Simulation summary

Sb2SeTe2 (No. 160)
functional: GLLB-SC
calculated smallest direct gap: 0.356 eV
expt.: Sb2SeTe2 (alloy, R-3m): band gap 0.42 eV (98 K, FTIR)

MgMnO2 (No. 123)
functional: DFT-PBEsol
remark: not the ground state
mean atomic volume: 10 A^3/atom

MoGeSi (No. 63), biaxially strained by -2% in the (010) plane
functional: DFT (LDA)
density of electronic states g(E) within roughly 0.2 eV on either side of the Fermi level: 0.171 states/eV per atom

delta-MoN (No. 186), biaxially strained by -0.75% in the (0001) plane
functional: PET-OMAD-S (machine-learned potential)
energy relative to the unstrained structure: 1.813 meV atom⁻¹
mean biaxial stress (tension positive): -4.056 GPa

ordered Ge0.5Si0.5O2 (No. 5), -4.5% [001] uniaxial strain, lateral dimensions fixed
functional: rigid-ion Morse (force field)
energy relative to the unstrained structure: 6.043 meV atom⁻¹
σ (uniaxial, tension positive): -2.593 GPa

NaBiS2 (No. 166), biaxially strained by +0.8% in the (0001) plane
functional: DFT-PBEsol
remark: without LO-TO splitting
highest phonon wavenumber at q = 0 (without LO–TO splitting): 249 cm^-1

cubic CaRuO3 (No. 221)
functional: rSCAN
remark: doubtful: the run may have ended in a false, metastable or unconverged electronic or spin state
magnetic moment: 0.0 μB per atom

Sb2SSeI2, two-dimensional structure, +3% in-plane biaxial strain
functional: PBE+D3
effective mass of electrons: 0.43 m0